NiAlSi (F$\bar{4}$3m); r2SCAN meta-GGA; bulk modulus K 154 GPa
silver sulphide (P2$_{1}$2$_{1}$2$_{1}$); r2SCAN+rVV10; density 7.65 g/cm^3; formation energy ΔE$_{cp}$ relative to the most competing phases -44 meV/atom; energy of cohesion 3.24 eV/atom; DOS(E$_{F}$) 0.02 per eV per atom [measured: Ag2S (P21/c): cohesive energy 3.03 eV per atom (heats of formation); Ag2S (acanthite, P21/c): density 7.24 g/cm³]
SrCu16Hg7Ge8S32 (Cm); r2SCANh; V/N 20.1 A^3/atom
LaMgGa (P$\bar{6}$2m), (0001) facet; r2SCAN meta-GGA; surface energy γ 1.16 J m⁻²
α′-gallium sesquisulfide (Cc); r2SCAN meta-GGA; density 3.56 g/cm^3; formation energy ΔE$_{cp}$ relative to the most competing phases -32 meV/atom; energy of cohesion 3.70 eV/atom [measured: density 3.74 g/cm³ (α, monoclinic), cohesive energy 3.92 eV per atom (heats of formation)]
YBi$_{7}$Ge$_{6}$O$_{24}$ (R3); r2SCANh; V/N 15.2 A^3/atom
LaCd$_{3}$As$_{3}$ (P6$_{3}$/mmc), no spin; r2SCAN meta-GGA; V/N 26.4 A^3/atom
Mn$_{2}$Pd$_{5}$In (P4/mmm); r2SCAN meta-GGA; bulk modulus K 150 GPa
MgCd$_{2}$O$_{3}$ (Cmc2$_{1}$); HSE06 hybrid DFT; computed E$_{gap}$ 2.28 eV
Cd2OSe (I-42d); r2SCAN meta-GGA; bulk modulus K 75 GPa
tetragonal yttrium oxyfluoride (P4/nmm); G0W0@r2SCAN; computed QP gap at the G0W0 level 7.37 eV [measured: YOF (R-3m): band gap 7.2 eV (powder)]
SnSb$_{4}$Se$_{8}$ (F$\bar{4}$3m); DD-r2SCANH with spin-orbit coupling; minimum direct energy gap less the fundamental gap with the dielectric-dependent hybrid DD-r²SCANH 0.41 eV
LiPdAu$_{2}$O$_{4}$ (P4$_{2}$/mmc); HSE06 hybrid DFT; computed E$_{gap}$ 0.00 eV
B2 TiRu (Pm-3m); r2SCAN, at 300 K with vibrations; r2SCAN volume at 300 K including vibrational effects 14.51 A^3/atom [measured: volume 14.47 Å³/atom (diffraction)]
AgGaSeS (Cc); r2SCAN+rVV10; computed E$_{gap}$ 1.21 eV [measured: AgGaSeS (alloy, I-42d): band gap 2.33 eV (nanostructure, UV-vis absorption edge extrapolation)]
Ba$_{4}$Zr$_{3}$TiO$_{12}$ (P4/mmm); r2SCAN+rVV10; G 106 GPa; Young's modulus (Y) 264 GPa
Sr$_{2}$CdZnS$_{4}$ (I$\bar{4}$2m); r2SCAN meta-GGA; density 3.47 g/cm^3; formation energy ΔE$_{cp}$ relative to the most competing phases 262 meV/atom; energy of cohesion 3.65 eV/atom
Ca$_{3}$MoO$_{6}$ (P2$_{1}$/c), neutral oxygen monovacancy; r2SCAN meta-GGA (remark: unsure); change in total supercell magnetisation on introducing a vacancy 0.00 μB
Li$_{2}$Sm$_{2}$Zn$_{15}$ (R$\bar{3}$m), (0001) facet; RPBE (remark: relaxed again to a volume 8% larger than its try's); ΔE_H (RPBE) -0.10 eV
CaBe$_{2}$N$_{2}$ (P$\bar{3}$m1); r2SCAN meta-GGA; density 3.14 g/cm^3; formation energy ΔE$_{cp}$ relative to the most competing phases 93 meV/atom; energy of cohesion 5.03 eV/atom
CdInAsS (R3m), (11-20) surface; r2SCAN+rVV10; surface energy γ 0.60 J m⁻²
zinc-blende AlP (F-43m), interstitial H; r2SCAN, against HSE06's band edges; E$_{C}$ − E$_{D}$ 0.87 eV; distance of the deepest charge transition level from the closer band edge 0.87 eV; acceptor energy level E$_{A}$ measured from the top of the valence band 1.42 eV; formation energy of H_i⁺ at the VBM 0.78 eV
RaSrAuSi$_{3}$ (Fmmm); r2SCAN meta-GGA; bulk modulus K 64 GPa
K$_{2}$V$_{3}$O$_{8}$ (P$\bar{1}$); r2SCAN+U; density 2.90 g/cm^3; formation energy ΔE$_{cp}$ relative to the most competing phases 53 meV/atom